First-principles data

crystal & space group & case & functional & remark & result & observed \\
\hline
Cs2SrCaH6 & Fm-3m & - & BEEF-vdW & - & ΔH$_f$ -0.43 eV per atom & - \\
Nb$_3$VP$_4$ & P3m1, trigonal & constrained to the Hf$_3$VP$_4$ lattice & HISS & - & calculated energy gap 0.00 eV & - \\
ZnAl$_2$SnO$_6$ & P-3m1, trigonal & constrained to the CdAl$_2$SnO$_6$ lattice & r2SCAN+D3(BJ) & - & calculated energy gap 0.00 eV & - \\
ZrTa$_2$C$_2$ & Immm, orthorhombic & - & PBEsol & - & V/N 13.7 Å³ per atom & - \\
CaIrPtO$_6$ & P312, trigonal & - & r2SCAN & - & maximum atom-resolved spin moment 1.164 Bohr magnetons & - \\
LaBi$_4$AgS$_8$ & R3m, rhombohedral & - & HSE06 & - & calculated minimum direct band gap 2.264 eV & - \\
LiFe$_2$IO$_6$ & R3, rhombohedral & - & PBEsol & - & Debye temperature from elastic wave velocities 321.6 K & - \\
Y$_3$Ru$_2$Au & P4/mmm, tetragonal & uniaxial [100] strain of +3% & HSE06 & - & lowest optical-branch frequency at the BZ center (negative for an imaginary mode) 64.12 cm^-1 & - \\
Ta$_4$Cr & R-3m, rhombohedral & - & PBEsol & - & V/N 16.4 Å³ per atom & - \\
TiV & Cmmm, orthorhombic & constrained to the TiNb lattice & LDA & - & net spin moment 0.00 μB/atom & - \\
LaTi$_2$Zn & P4/mmm, tetragonal & constrained to the LaSc$_2$Zn lattice & HSE06 & - & calculated energy gap 0.00 eV & - \\
NiCoO$_2$ & R-3m, rhombohedral & biaxially strained by +3.6% in the (0001) plane, cell otherwise fixed & r2SCAN & - & mean nearest-neighbour (NN) spacing 1.853 Å; min. O–1NN distance 1.828 Å; d$_{max}$ from O to its first coordination shell 1.927 Å & - \\
Li$_2$CdSnS$_4$ & I-42m, tetragonal & -3% isotropic strain within the (001) plane & MACE-MPA-0+D3(BJ) (machine-learned potential) & - & energy relative to the unstrained structure 6.874 meV per atom; average of the two in-plane principal stresses (tension taken as positive) -1.724 GPa & - \\
Pb2GeSiSe8 & C2/m & - & PBEsol & - & N(E) within ~0.4 eV of E$_F$ 0.305 states/eV per atom & - \\
Co5Al4Ge & P4/mmm & - & MACE-MPA-0 (machine-learned potential) & - & lowest optical-branch frequency at the BZ center (negative for an imaginary mode) 92.96 cm^-1 & - \\
Zn$_2$SeTe & Pmn2$_1$, orthorhombic & - & PBEsol & doubtful & mean electronic dielectric constant ε$_∞$ 8.411; mean κ$_{lat}$ (T = 300 K) 10.26 W/m-K; mean κ$_{lat}$ of the monoisotopic crystal at room temperature 10.62 W/m-K; polarization-averaged long-wavelength refractive index 2.900 & - \\
wolframite-type InVO$_4$ & - & - & PBEsol & - & V/N 10.9 Å³ per atom & InVO4 (Cmcm): volume = 13.53 Å³/atom (diffraction) \\
wurtzite CdSe & P6$_3$mc, hexagonal & - & HSE06 & - & calculated minimum direct band gap 1.635 eV & band gap = 1.7 eV (hexagonal) \\
Li$_3$NbO$_4$ & I4/mmm, tetragonal & pressure: 9 GPa & PBEsol & - & lowest optical-branch frequency at the BZ center (negative for an imaginary mode) 68.81 cm^-1 & - \\
YSc3Al4Ge4 & Cm & - & r2SCAN & - & a 7.892 Å; b-axis length 11.16 Å; length of lattice vector c 5.416 Å; crystal density 4.650 g/cm³; mean nearest-neighbour (NN) spacing 2.697 Å; β (conventional cell) 111.4 deg & - \\
ScBiO$_3$ & Cc, monoclinic & - & PBE0 & - & calculated energy gap 4.72 eV & - \\
Li2GaAlO4 & I-4 & - & PBEsol & - & static dielectric constant κ 6.5 & - \\
V4GaGeC2 & P-6m2 & - & PBEsol & - & lowest optical-branch frequency at the BZ center (negative for an imaginary mode) 104.9 cm^-1 & - \\
K$_4$ZnSb$_2$ & R-3m, rhombohedral & - & PET-MAD-S 1.6 (machine-learned potential) & - & elastic modulus C$_{44}$ 2.36 GPa; Poisson's ratio (Voigt–Reuss–Hill average) 0.324; longitudinal sound velocity v$_l$ (polycrystalline) 2.774 km s⁻¹; shear sound speed (polycrystalline) 1.417 km s⁻¹; Debye temperature from elastic wave velocities 135.3 K & - \\